[PBE+D3(BJ)] 2H-tin disulfide (P3̄m1), isolated sheet, layer number N = 1: hole eff. mass (directional harmonic avg.) = 0.459 m_e
[r2SCAN] HfSnSi2O8 (Fmm2) (remark: doubtful): hole eff. mass (directional harmonic avg.) = 2.401 m_e
[PBE] tetragonal InGa₂PAs₂ (I4̄m2): hole eff. mass (directional harmonic avg.) = 0.075 m_e
[PBEsol] tetragonal Ga₂Al₃PAs₄ (I4̄m2): hole eff. mass (directional harmonic avg.) = 0.193 m_e, G_H = 42.14 GPa, Hill-averaged Young's modulus = 106.3 GPa, C11 = 139.0 GPa, C12 = 29.22 GPa
[r2SCAN] monoclinic indium aluminum oxide (InAlO₃) (Cm) (remark: doubtful): hole eff. mass (directional harmonic avg.) = 2.886 m_e
[r2SCAN] Sc3In3Y2N8 (Pm) (remark: doubtful): hole eff. mass (directional harmonic avg.) = 0.548 m_e
[LDA] orthorhombic germanium selenide, isolated sheet, layer number N = 1 (remark: doubtful): hole eff. mass (directional harmonic avg.) = 0.205 m_e
[LDA] ScInGa2O6 (R3) (remark: doubtful): hole eff. mass (directional harmonic avg.) = 1.850 m_e
[r²SCAN+rVV10] triclinic Li₄SeSO₈ (P1̄) (remark: doubtful): hole eff. mass (directional harmonic avg.) = 8.369 m_e
[r2SCAN] β-H₂NiO₂, isolated sheet, thickness of 2 layers: hole eff. mass (directional harmonic avg.) = 1.126 m_e, largest local spin magnetic moment μ_spin = 1.686 μ_B
[r²SCAN+D3(BJ)] monoclinic In₄Te₂SeS (Cm), isolated sheet, layer number N = 1: hole eff. mass (directional harmonic avg.) = 0.228 m_e
[LDA] orthorhombic germanium monosulfide: hole eff. mass (directional harmonic avg.) = 0.416 m_e [experiment: hole mass 1.59 m_e (orthorhombic layered, along b, 77 K, ARPES)]
[rSCAN] tetragonal zinc indium gallium telluride (ZnInGaTe₄) (I4̄): hole eff. mass (directional harmonic avg.) = 0.242 m_e, formation energy referenced to the I4̄ phases of ZnIn₂Te₄ and ZnGa₂Te₄ = 3.540 meV per atom
[r²SCAN+rVV10] trigonal SiSSe (P3m1), isolated sheet, thickness of 3 layers: hole eff. mass (directional harmonic avg.) = 0.402 m_e
[PBEsol+D3(BJ)] monoclinic aluminum monoselenide (AlSe) (C2/m), isolated sheet, layer number N = 1: hole eff. mass (directional harmonic avg.) = 0.748 m_e
[r2SCAN] SnGe2S6 (C2) (remark: doubtful): hole eff. mass (directional harmonic avg.) = 1.919 m_e
[vdW-DF-C09] TiSnGe4O12 (C2): hole eff. mass (directional harmonic avg.) = 2.241 m_e, formation energy referenced to the C2/c phases of TiGe₂O₆ and SnGe₂O₆ = 2.935 meV per atom
[optB88-vdW] hexagonal indium gallium selenide (InGaSe₂) (P6₃mc), isolated sheet, thickness of 2 layers (remark: doubtful): hole eff. mass (directional harmonic avg.) = 1.893 m_e
[PBE+D3(BJ)] rhombohedral BiSbSTe₂ (R3m), isolated sheet, layer number N = 1: hole eff. mass (directional harmonic avg.) = 0.289 m_e
[PBE] monoclinic zinc cadmium tin oxide (ZnCdSn₂O₆) (Cm) (remark: doubtful): hole eff. mass (directional harmonic avg.) = 2.200 m_e
[PBE+D3] CdZnSiO4 (Imma): hole eff. mass (directional harmonic avg.) = 1.078 m_e
[PBEsol+D3(BJ)] trigonal bismuth telluroiodide (BiTeI) (P3m1), isolated sheet, layer number N = 1: hole eff. mass (directional harmonic avg.) = 0.774 m_e
[rVV10] monoclinic AsSbS₃ (C2/m): hole eff. mass (directional harmonic avg.) = 1.171 m_e, G_H = 10.35 GPa, Hill-averaged Young's modulus = 27.27 GPa, highest phonon frequency at q = 0 for the cell used in the calculation = 323.0 cm⁻¹, Voigt-Reuss-Hill Poisson ratio ν_VRH = 0.317
[PBEsol] rhombohedral aluminum gallium hydride (Al₃GaH₁₂) (R3̄m): hole eff. mass (directional harmonic avg.) = 0.601 m_e, G_H = 30.53 GPa, Hill-averaged Young's modulus = 70.03 GPa, highest phonon frequency at q = 0 for the cell used in the calculation = 1879 cm⁻¹, formation energy referenced to the Fd3̄m phases of AlH₃ and GaH₃ = 9.452 meV per atom, Voigt-Reuss-Hill Poisson ratio ν_VRH = 0.147
[PBE] Sb₃Ga₃Se₆Te₂S, isolated sheet (remark: doubtful: the gap is so narrow that the bands may be inverted): hole eff. mass (directional harmonic avg.) = 0.352 m_e
[r²SCAN+D3(BJ)] monoclinic Ga₃Te₂Se (Cm): hole eff. mass (directional harmonic avg.) = 0.371 m_e
[PBE] HfZrSiGeO8 (I-4m2): hole eff. mass (directional harmonic avg.) = 2.574 m_e, formation energy referenced to the I4̄m2 phases of HfZrSi₂O₈ and HfZrGe₂O₈ = 9.507 meV per atom
[PBEsol] monoclinic scandium aluminum indium nitride (ScAl₂In₃N₆) (Cm) (remark: doubtful): hole eff. mass (directional harmonic avg.) = 0.464 m_e
[optB88-vdW] monoclinic scandium aluminum nitride (Sc₃Al₂N₅) (C2/m): hole eff. mass (directional harmonic avg.) = 0.433 m_e
[r²SCAN+rVV10] tetragonal barium lead titanium oxide (BaPbTi₂O₆) (I4mm): hole eff. mass (directional harmonic avg.) = 0.883 m_e
[PBEsol+D3(BJ)] tetragonal potassium aluminum indium telluride (K₂AlInTe₄) (I4̄2m): hole eff. mass (directional harmonic avg.) = 0.552 m_e, G_H = 17.45 GPa, Hill-averaged Young's modulus = 42.82 GPa, highest phonon frequency at q = 0 for the cell used in the calculation = 302.4 cm⁻¹, formation energy referenced to the I4/mcm phases of KInTe₂ and KAlTe₂ = 3.667 meV per atom, Voigt-Reuss-Hill Poisson ratio ν_VRH = 0.227
[r²SCAN+rVV10] YTaO4 (P21): hole eff. mass (directional harmonic avg.) = 1.934 m_e